Formula; Symmetry; System; Theory; Remark; Result; observed
3R-WS2; R3m; sheet, 1 layer; PBE+D3(BJ); -; conduction band minimum below the vacuum level 3.8 eV; -
alpha-quartz GeO2; P3221; -; PBE; -; ΔH_f -1.5 eV per atom; formation enthalpy -550 kJ/mol (298 K, thermochemical tables)
hexagonal Ge3O9Sb2; P63/m, no. 176; nanosheet, thickness 1 layer; LDA; -; ΔH_f -1.6 eV per atom; -
fcc Au (111) surface; -; film 4.7 angstroms in thickness; PBE+D3; -; vacuum work function 5.4 eV; work function 5.31 eV ((111) face)
monoclinic GaIn3SSeTe2; Cm, no. 8; -; MACE-MPA-0+D3(BJ) (machine-learned potential); -; "modulus of rigidity (Hill average) 13.91 GPa; aggregate Young's modulus Y (VRH) 35.45 GPa; Γ-point frequency of the computational cell's topmost phonon branch 252.7 1/cm; mixing enthalpy with respect to Cm In4Te2SeS and Cm Ga4Te2SeS -2.667 meV/atom; Poisson's ratio ν_H in the Hill approximation 0.274"; -
Nb2AsP; Imm2; (010) surface, 3.4 Å film; PBE; -; ionization potential 4.8 eV; -
CuAu-I ordered InGaAs2; P-4m2; neutral Ga interstitial, 32-atom cell, from the pure elements; PET-OMAD-S (machine-learned potential); -; E_form 1.7 eV; -
BiSb2ScTe6; -; neutral Te vacancy (site 2 of 6) in a sheet, periodic cell with 20 atoms; HSE06; doubtful; ionization potential 5.1 eV; -